Simulation summary

| formula | space group | case | measured | method | computed widest gap near the Fermi level [eV] | computed gap between filled and empty levels [eV] |
|---|---|---|---|---|---|---|
| beta-ZnP2 | P21/c | Ni substituting for P (site 3 of 4), 1 in 16 | undoped ZnP2 (beta, monoclinic, P21/c): band gap = 1.6 eV (exciton optical spectroscopy) | AK13 | 0.527 | 0.000 |
| BaAu2P4 | Fddd | Sn substituting for P, 1 in 16 | - | HSE06 | 0.247 | 0.000 |
| trirutile Ta$_2$MgO$_6$ | - | - | optical gap = 4.28 eV (at an unstated temperature, from the absorption edge in transmission, on a single crystal) | HSE06 | 4.373 | 4.373 |
| ferroelectric LiNbO3 | R3c | - | band gap = 4.0 eV (trigonal) | HSE12s | 5.293 | 5.293 |